crystal	space group	case	method	V/N [Å3/atom]	experiment
Y₂Co₂SiGe	Imma, no. 74	-	HSE	17.7	-
KNS3	R3m	-	GGA-PBEsol	22.5	-
BaGeAs	P6̄m2, no. 187	-	HSE	29.1	-
ZrAs	R3m, no. 160	-	HSEsol	19.7	ZrAs (P63/mmc): volume = 20.16 Å³/atom (diffraction)
In₅AlN₆	P3m1, no. 156	-	HISS	14.3	-
BaCuSn₃	I4mm, no. 107	-	optPBE-vdW	28.0	-
Ti₃Ru	Immm, no. 71	(001) biaxial strain, ε = +2%	r²SCAN	16.1	-
Sc₃Cu₂Zn	P4/mmm, no. 123	-1% uniaxial strain parallel to [110]	r2SCAN+D3(BJ)-ATM	17.1	-
Y₂CSe	P6₃/mmc, no. 194	-	r2SCAN+D3(BJ)-ATM+SOC	20.1	-
Cu₂O	Fd3̄m, no. 227	-	vdW-DF3-opt2	24.8	Cu2O (Pn-3m): volume = 12.96 Å³/atom (diffraction)
K₂Na₂SnO₄	C2/m, no. 12	-	GGA-PBEsol	15.9	-
Nb₂PtS₄Se₂	P3m1, no. 156	-	LDA	18.9	-